DFT results

A two-dimensional (2D) nanosheet of AlHO2 was studied in DFT-PBEsol, where its a-axis length equals 2.890 Å, its lattice parameter b equals 3.674 Å, its z_max − z_min of the atomic positions equals 5.274 Å and its longest O–neighbour distance in the first coordination sphere equals 1.975 Å.
Within DFT-PBEsol, CrMoN2 [Pmm2] is found to have an a-axis length of 2.705 Å, a lattice parameter b of 2.765 Å, a lattice parameter c of 4.759 Å, a ρ of 8.208 g/cm^3, an average distance from each atom to its closest neighbor of 2.074 Å and a smallest first-neighbour distance of nitrogen of 2.061 Å.
Within PBE+D3(BJ), romarchite (OSn) (-0.8% isotropic strain within the (001) plane) is found to have an a-axis length of 3.807 Å, a lattice parameter c of 4.770 Å, a ρ of 6.471 g/cm^3, an average distance from each atom to its closest neighbor of 2.236 Å, a smallest first-neighbour distance of tin of 2.236 Å and a longest Sn–neighbour distance in the first coordination sphere of 2.236 Å. Experiment gives unstrained OSn (litharge type (B10), P4/nmm) a = 3.796 Å. Experiment gives unstrained OSn (tetragonal, P4/nmm) a density of 6.446 g/cm³ (273 K).
AlB3N4 [Pmm2] (at 1.5 GPa) was studied in rev-vdW-DF2, where its a-axis length equals 2.625 Å, its lattice parameter b equals 6.049 Å, its lattice parameter c equals 9.375 Å, its ρ equals 2.576 g/cm^3 and its average distance from each atom to its closest neighbor equals 1.479 Å.
CN3Ti4 [Cmmm, orthorhombic] (+0.5% isotropic strain within the (100) plane) was studied in DFT-PBE, where its a-axis length equals 6.025 Å, its lattice parameter b equals 8.581 Å, its lattice parameter c equals 3.029 Å, its ρ equals 5.206 g/cm^3, its average distance from each atom to its closest neighbor equals 2.129 Å and its smallest first-neighbour distance of carbon equals 2.121 Å.
Within r²SCAN+D3(BJ), SSeTe2W2 [P3m1, trigonal] (+1.5% isotropic strain within the (0001) plane) is found to have an a-axis length of 3.429 Å, a lattice parameter c of 13.38 Å, a ρ of 8.945 g/cm^3, an average distance from each atom to its closest neighbor of 2.572 Å, a smallest first-neighbour distance of tellurium of 2.710 Å and a longest Te–neighbour distance in the first coordination sphere of 2.718 Å.
TaNbCN [Cm] (-2.4% uniaxial strain along [010]) was studied in DFT-PBEsol, where its a-axis length equals 15.75 Å, its lattice parameter b equals 2.946 Å, its lattice parameter c equals 5.458 Å, its ρ equals 11.80 g/cm^3, its average distance from each atom to its closest neighbor equals 2.185 Å and its smallest first-neighbour distance of carbon equals 2.171 Å.
Na6Sn2Zn [C2/m, monoclinic] (+2.4% isotropic strain within the (010) plane) was studied in DFT-PBEsol, where its a-axis length equals 10.23 Å, its lattice parameter b equals 5.386 Å, its lattice parameter c equals 9.460 Å, its ρ equals 2.838 g/cm^3, its average distance from each atom to its closest neighbor equals 3.001 Å and its smallest first-neighbour distance of zinc equals 2.582 Å. Experimentally, Na6Sn2Zn (C2/m) has a = 10.077, b = 5.473, c = 9.316 Å (single crystal, 293 K, single-crystal X-ray diffraction, on the paper's own axes).
Within DFT (r2SCAN), CuGeInSe4 [I-4, tetragonal] (+2% isotropic strain within the (001) plane) is found to have an a-axis length of 5.920 Å, a lattice parameter c of 10.44 Å, a ρ of 5.144 g/cm^3, an average distance from each atom to its closest neighbor of 2.424 Å, a smallest first-neighbour distance of selenium of 2.384 Å and a longest Se–neighbour distance in the first coordination sphere of 2.625 Å.
Within DFT-PBEsol, Fe5Co2Pt2Ni [P4/mmm] (-1% uniaxial strain along [110]) is found to have an a-axis length of 2.654 Å, a lattice parameter c of 16.89 Å, a ρ of 11.81 g/cm^3, an average distance from each atom to its closest neighbor of 2.474 Å, a smallest first-neighbour distance of nickel of 2.477 Å and a longest Ni–neighbour distance in the first coordination sphere of 2.654 Å.
Within DFT-PBE, Li3S2Se [P4/mmm, tetragonal] (15 GPa) is found to have an a-axis length of 2.769 Å, a lattice parameter c of 10.13 Å, a ρ of 3.504 g/cm^3, an average distance from each atom to its closest neighbor of 2.535 Å, a smallest first-neighbour distance of selenium of 2.730 Å and a longest Se–neighbour distance in the first coordination sphere of 2.769 Å.
Within DFT-PBEsol, InN2Sc [C2/m, monoclinic] (-0.75% isotropic strain within the (001) plane) is found to have an a-axis length of 10.61 Å, a lattice parameter b of 3.208 Å, a lattice parameter c of 5.596 Å, a ρ of 6.626 g/cm^3, an average distance from each atom to its closest neighbor of 2.241 Å and a smallest first-neighbour distance of scandium of 2.211 Å.
Within DFT-PBE, CoIr2Ni5Si8 [Pm, monoclinic] (1.5 GPa) is found to have an a-axis length of 5.251 Å, a lattice parameter b of 3.326 Å, a lattice parameter c of 11.66 Å, a ρ of 7.843 g/cm^3, an average distance from each atom to its closest neighbor of 2.303 Å and a smallest first-neighbour distance of cobalt of 2.256 Å.
Mo3W4 [C2/m, monoclinic] (uniaxial [001] strain of +0.75%) was studied in DFT-PBEsol, where its a-axis length equals 9.424 Å, its lattice parameter b equals 4.434 Å, its lattice parameter c equals 5.258 Å, its ρ equals 15.55 g/cm^3, its average distance from each atom to its closest neighbor equals 2.721 Å and its smallest first-neighbour distance of tungsten equals 2.720 Å.
TiTaCo6 [P4/mmm] was studied in DFT-PBEsol, where its a-axis length equals 3.570 Å, its lattice parameter c equals 7.114 Å, its ρ equals 10.67 g/cm^3, its average distance from each atom to its closest neighbor equals 2.505 Å, its smallest first-neighbour distance of tantalum equals 2.524 Å and its longest Ta–neighbour distance in the first coordination sphere equals 2.541 Å.
Within PBE+U, GdPtZn [Pnma, orthorhombic] is found to have an a-axis length of 7.118 Å, a lattice parameter b of 4.129 Å and a lattice parameter c of 8.284 Å.
Within DFT-PBE, FeGe4Tb2 [Cmcm, orthorhombic] is found to have an a-axis length of 3.975 Å, a lattice parameter b of 36.07 Å and a lattice parameter c of 3.911 Å.
Within DFT-PBEsol, C2Ge2Si3Sn [Pmm2, orthorhombic] (-1.2% isotropic strain within the (100) plane) is found to have an a-axis length of 3.811 Å, a lattice parameter b of 6.376 Å, a lattice parameter c of 5.282 Å, a ρ of 4.816 g/cm^3, an average distance from each atom to its closest neighbor of 2.068 Å and a smallest first-neighbour distance of carbon of 1.888 Å.
Ge2Sb2Se2Te3 [Cm, monoclinic] (+4.5% isotropic strain within the (001) plane) was studied in DFT-PBE, where its a-axis length equals 14.03 Å, its lattice parameter b equals 6.334 Å, its lattice parameter c equals 9.408 Å, its ρ equals 5.122 g/cm^3, its average distance from each atom to its closest neighbor equals 2.702 Å and its smallest first-neighbour distance of germanium equals 2.563 Å.
Within DFT-PBE, HfS8TiZr2 [C222, orthorhombic] is found to have an a-axis length of 7.092 Å, a lattice parameter b of 11.11 Å, a lattice parameter c of 7.093 Å, a ρ of 3.954 g/cm^3, an average distance from each atom to its closest neighbor of 2.477 Å and a smallest first-neighbour distance of hafnium of 2.513 Å.
MoSTe [Cm] (+1.5% uniaxial strain along [001]) was studied in PBE+D3(BJ), where its a-axis length equals 13.50 Å, its lattice parameter b equals 3.316 Å, its lattice parameter c equals 5.811 Å, its ρ equals 6.665 g/cm^3, its average distance from each atom to its closest neighbor equals 2.504 Å and its smallest first-neighbour distance of sulfur equals 2.398 Å.
Within DFT-PBE, Ge3Si3Sn4 [Imm2, orthorhombic] (uniaxial [001] strain of -0.75%) is found to have an a-axis length of 4.253 Å, a lattice parameter b of 4.278 Å, a lattice parameter c of 30.09 Å, a ρ of 4.713 g/cm^3, an average distance from each atom to its closest neighbor of 2.565 Å and a smallest first-neighbour distance of silicon of 2.496 Å.
LaO3Ti [P-3m1, trigonal] (10 GPa) was studied in DFT-PBE, where its a-axis length equals 3.645 Å, its lattice parameter c equals 10.75 Å, its ρ equals 6.301 g/cm^3, its average distance from each atom to its closest neighbor equals 2.149 Å, its smallest first-neighbour distance of titanium equals 1.929 Å and its longest Ti–neighbour distance in the first coordination sphere equals 2.120 Å.
Al2BGaN4 [Pm, monoclinic] was studied in DFT-PBE, where its a-axis length equals 4.276 Å, its lattice parameter b equals 3.000 Å, its lattice parameter c equals 6.011 Å, its ρ equals 4.103 g/cm^3 and its average distance from each atom to its closest neighbor equals 1.753 Å.